Calculated properties

formula, symmetry, case, functional, remark, result, expt.
ZrVP, No. 62, "-1.5% equibiaxial strain in (100), other strain components zero", PBEsol, -, theoretical bandgap energy 0.00 eV, -
LiInS2, No. 156, -, PBEsol, -, "elastic stiffness constant C13 20.93 GPa; elastic stiffness constant C33 50.32 GPa; elastic stiffness constant C44 10.07 GPa; VRH Poisson's ratio 0.332; speed of sound (longitudinal, polycrystalline) 4.048 km s⁻¹; transverse elastic wave velocity in the polycrystal 2.029 km s⁻¹", -
RuCoNi, No. 11, "(100) biaxial strain, ε = +0.5%", PBEsol, -, V/N 11.5 Å³/atom, -
monoclinic HfO2, -, -, LDA, -, theoretical direct band gap 3.911 eV, "smallest direct gap = 5.61 eV (monoclinic, powder, 300 K, diffuse reflectance)"
NiCu3Al3, Cm, -, rSCAN, -, theoretical bandgap energy 0.00 eV, -
Co3Te4, Fd-3m, +3% biaxial strain in the (001) plane, SevenNet-l3i5 (machine-learned potential), -, V/N 21.8 Å³/atom, -
TiRuTe, No. 216, "(111) biaxial strain, ε = +1.5%", PBEsol, -, V/N 19.0 Å³/atom, -
Lu2ScAlO6, No. 87, at 8 GPa, r2SCAN, -, V/N 10.5 Å³/atom, -
CsLuC2O6, No. 15, uniaxial strain ε = -1% along [100], r2SCAN, -, longest center-to-vertex distance in the O coordination polyhedron 1.290 Å; mean ε_trans 0.311 %, -
MgCoO2, No. 166, -, HSE03, -, magnetic moment per atom 0.75 μB per atom, -
Bi2RuFeO6, No. 146, uniaxial strain ε = -0.8% along [0001], MACE-MPA-0 (machine-learned potential), -, E_strained − E_unstrained 0.232 meV/atom; axial stress under uniaxial loading (tensile positive) -0.733 GPa, -
InAl5P2As4, No. 25, -, PBEsol, -, harmonic mean of the directional hole effective masses 0.247 m_0, -
SrRuO3, No. 74, -, r2SCAN, doubtful: it includes the strain energy of another functional's geometry, E_form -2.08 eV atom⁻¹, -
ordered Mo0.75W0.25S2, No. 25, -, vdW-DF-C09, without LO-TO splitting, top zone-centre optical mode 466 1/cm, -
thortveitite-type Mg2As2O7, -, uniaxial strain ε = -1% along [100], HSE06@PBE, -, theoretical direct band gap 4.936 eV, -
Ta2F, No. 69, -, PBEsol, -, E_form -0.81 eV atom⁻¹, -
MgY2GeO6, No. 123, -, PBE0@PBE, -, theoretical direct band gap 5.647 eV, -
PbCdSn2S4, No. 12, "(100) biaxial strain, ε = -2.25%", PBEsol, -, V/N 22.9 Å³/atom, -
FeS, -, free-standing 2D crystal, LDA, -, work function φ 5.05 eV, -
Mo2Si3Ge, Amm2, -, PET-OMAD-S (machine-learned potential), -, K0 194 GPa, -
RbCa4AsO3, No. 187, -, PBE0@PBE, -, theoretical bandgap energy 2.84 eV, -
MgGeN2, No. 156, "(0001) biaxial strain, ε = +2%", r2SCAN, -, V/N 12.3 Å³/atom, -
matlockite (PbFCl), -, "(001) biaxial strain, ε = +1.5%", PBE, -, theoretical direct band gap 3.468 eV, "unstrained PbFCl (P4/nmm): band gap = 5.2 eV (single crystal, reflection spectroscopy)"
In2AlAs2Sb, No. 156, -, PBEsol, -, Hill-averaged shear modulus GH 25.19 GPa; VRH-averaged elastic modulus E 65.35 GPa; elastic stiffness constant C11 89.06 GPa; elastic stiffness constant C12 38.05 GPa; elastic stiffness constant C13 31.33 GPa; elastic stiffness constant C33 104.3 GPa, -